Simulation summary

Task: estimate the DFT (LDA) result for HfZrO4 (Pban) (+2% biaxial strain in the (100) plane).
Answer: theoretical bandgap energy 4.11 eV

Task: estimate the DFT (r2SCAN) result for In3La (No. 221).
Answer: mean atomic volume 27.1 Å^3/atom

Task: estimate the DFT (PBEsol) result for o-Ni4B3 (biaxially strained by -1.6% in the (010) plane).
Answer: lattice parameter a 11.62 Å, lattice parameter b 3.036 Å, lattice parameter c 6.388 Å, D_calc 7.873 g cm⁻³, mean NN distance 1.974 Å and shortest B–X distance (X in the first shell) 1.798 Å
Experiment gives Ni4B3 (Pnma) a = 11.954, b = 2.982, c = 6.568 Å (diffraction, on the paper's own axes). Experiment gives unstrained Ni4B3 (o-Ni4B3, orthorhombic, Pnma) a density of 7.55 g/cm³.

Task: estimate the rev-vdW-DF2 result for PbHfCSe (P3m1).
Answer: D_calc 8.789 g cm⁻³, mean NN distance 2.376 Å, lattice parameter a 3.688 Å, lattice parameter c 7.645 Å and mean bond length between the Hf site and its 3 nearest neighbours 2.196 Å

Task: estimate the WC result for an ultrathin sheet of InGaTe2 (remark: doubtful).
Answer: ionization potential (IP) 5.40 eV

Task: estimate the DFT (r2SCAN) result for cubic Y2O3.
Answer: electron effective mass m* 0.55 m₀

Q: What does DFT (LDA) give for rock-salt PbTe (No. 225)?
A: The theoretical direct band gap is 0.575 eV.
In experiments on it, the smallest direct gap is 0.32 eV (rocksalt, 300 K, direct).

Task: estimate the RPBE result for YScNb2O8 (No. 1).
Answer: theoretical bandgap energy 2.86 eV

Task: estimate the HSE06@PBE result for HfWO5 (Pmma).
Answer: theoretical bandgap energy 1.82 eV

Task: estimate the EAM (force field) result for PtAl4 (No. 12) (at a pressure of 10 GPa) (remark: doubtful: it relaxed to a cell whose proportions differ from the given one's by over 8%).
Answer: mean atomic volume 14.6 Å^3/atom

Task: estimate the revPBE result for Ag5PS4Cl2 (Amm2).
Answer: electron effective mass m* 0.24 m₀

Q: What does DFT (LDA) give for PtTe2 (No. 164)?
A: The density of states N(E) averaged over approximately E_F ± 0.2 eV is 0.412 states/eV per atom, the Fermi velocity averaged over the Fermi surface is 5.874 10⁵ m/s, the Drude plasma energy ħω_p averaged over directions is 5.066 eV, the ab-plane unscreened plasma frequency is 5.271 eV, the c-axis unscreened plasma energy is 4.630 eV and the ρ × λ (directional average) is 14.79 10⁻¹⁶ Ω m².
Experiment gives it a plasma energy of 3.43 eV (in the basal plane, at 10 K, from infrared reflectivity, on a single crystal) and a plasma energy of 3.43 eV (in the basal plane, 10 K, Drude-Lorentz fit to infrared conductivity).

Q: What does SevenNet-l3i5 (machine-learned potential) give for MgCdSnGeO6 (No. 146)?
A: The heat of formation is -1.75 eV/atom.

Q: What does PBE+D3(BJ) give for 1T-TaSe2 (at a pressure of 2 GPa)?
A: The mean atomic volume is 20.2 Å^3/atom.
Measurements on TaSe2 (P63/mmc) at ambient pressure find a volume of 21.75 Å³/atom (diffraction).

Task: estimate the vdW-DF2 result for LiBr (Pm-3m).
Answer: heat of formation -1.66 eV/atom
In experiments on LiBr (Fm-3m), the formation enthalpy is -350.9 kJ/mol (298 K).

Q: What does MEAM (force field) give for hcp Cu (remark: without LO-TO splitting)?
A: The maximum zone-center phonon frequency (no LO-TO splitting) is 219 cm⁻¹.